{"formula": "CuAu3", "sg": "Pm-3m", "observed": "volume 15.76 Å³/atom (diffraction)", "xc": "PBE", "mean atomic volume [A^3/atom]": 16.8}
{"formula": "PbSi2C3", "sg": "P63mc", "xc": "PBEsol", "mean atomic volume [A^3/atom]": 12.7}
{"formula": "SnSiGe2", "sg": "P3m1", "case": "-2.4% uniaxial strain along [11-20]", "xc": "r²SCAN", "frequency of the lowest Γ-point optical mode (negative values denote imaginary frequencies) [cm⁻¹]": 43.86}
{"formula": "MnBiS2Cl", "sg": "C2/m", "case": "+3% biaxial strain in the (001) plane, other dimensions held", "xc": "BLYP+U", "effective mass of electrons [m_0]": 0.41}
{"formula": "NaMnO2", "sg": "P-1", "case": "+1% uniaxial strain along [001]", "xc": "PBE", "longest O–neighbour distance in the first coordination sphere [Å]": 1.926, "average transverse strain [%]": -0.216}
{"formula": "BaAl2ZrO6", "sg": "R32", "case": "at 8 GPa", "xc": "rigid-ion Morse (force field)", "mean atomic volume [A^3/atom]": 10.5}
{"formula": "MnFePtNi", "sg": "Pmmm", "xc": "LDA", "remark": "doubtful: it includes the strain energy of another functional's geometry", "ΔH_f [eV atom⁻¹]": -0.10}
{"formula": "perovskite KZnF3", "observed": "density 4.024 g/cm³ (cubic perovskite, 295 K, X-ray density), a = 4.056 Å (cubic perovskite)", "xc": "PBEsol", "density [g cm⁻³]": 4.030, "avg. NN distance r_NN [Å]": 2.194, "cell parameter a [Å]": 4.052, "average of the 6 shortest interatomic distances from the Zn site [Å]": 2.026}
{"formula": "GeSi3O8", "sg": "P321", "case": "+2% biaxial strain in the (0001) plane", "xc": "PBEsol", "calculated minimum direct energy gap [eV]": 4.490}
{"formula": "AgPtAu2", "sg": "P-6m2", "xc": "MACE-MPA-0 (machine-learned potential)", "remark": "without LO-TO splitting", "highest-frequency Γ mode without LO–TO splitting [cm⁻¹]": 136}
{"formula": "SrFeNSe2", "sg": "P4/mmm", "xc": "PBE", "ΔH_f [eV atom⁻¹]": -0.45}
{"formula": "2H-CuInO2", "sg": "P63/mmc", "case": "-2.4% biaxial strain in the (0001) plane", "xc": "MACE-MPA-0 (machine-learned potential)", "frequency of the lowest Γ-point optical mode (negative values denote imaginary frequencies) [cm⁻¹]": 33.46}